compound; symmetry; case; method; remark; highest phonon wavenumber at q = 0 (without LO–TO splitting) [1/cm]; experiment
IrCuAl2; P4/mmm; at 2 GPa; GGA-PBEsol; without LO-TO splitting; 406; -
wurtzite GaN; P63mc; -; GGA-PBEsol; without LO-TO splitting; 677; highest zone-centre phonon = 692 cm⁻¹ (300 K, inelastic x-ray scattering)
omega-Zr; #191; -; GGA-PBEsol; without LO-TO splitting; 149; -
Sn2CSi5; #6; -; PET-OMat-S (machine-learned potential); without LO-TO splitting; 668; -
1T-TiS2; -; -; DFT-LDA; without LO-TO splitting; 391; -
Zn3MgS4; #156; +0.75% equibiaxial strain in (0001); r2SCAN+D3(BJ); without LO-TO splitting; 398; -
rock-salt CdS; -; +1.5% equibiaxial strain in (001); GGA-PBEsol; without LO-TO splitting; 169; CdS (F-43m): highest zone-centre phonon = 246 cm⁻¹ (film, 4.1 nm, 100 K, in situ resonant Raman)
CdSnSeTe; #129; -; DFT-LDA; without LO-TO splitting; 123; -
trigonal Cs3Sb2Br9; P-3m1; +2% uniaxial strain along [1-100], other dimensions held; MACE-MPA-0+D3(BJ) (machine-learned potential); without LO-TO splitting; 212; unstrained Cs3Sb2Br9 (trigonal layered halide perovskite, P-3m1): highest zone-centre phonon = 210.9 cm⁻¹ (powder, Raman scattering)
KI; #194; under an applied pressure of 2 GPa; PBE+D3(BJ); without LO-TO splitting; 167; KI (Fm-3m): highest zone-centre phonon = 101 cm⁻¹ (film, far-infrared transmission)
GaBNP; #187; -0.5% equibiaxial strain in (0001); PBE+D3(BJ); without LO-TO splitting; 984; -
rock-salt GaAs; -; -; rSCAN; without LO-TO splitting; 110; GaAs (F-43m): highest zone-centre phonon = 267.5 cm⁻¹ (zone-centre TO phonon)
BiPd2Y2Sb; #160; -; PET-OMat-S (machine-learned potential); without LO-TO splitting; 174; -
Al2PAs; #160; shear strain of +3.6% between the [0001] and [1-100] directions; GGA-PBEsol; without LO-TO splitting; 416; -
A15 V3Si; #223; -; r²SCAN; without LO-TO splitting; 350; -
CsPbBr2Cl; P4/mmm; -1% biaxial strain in the (110) plane; DFT-LDA; without LO-TO splitting; 170; -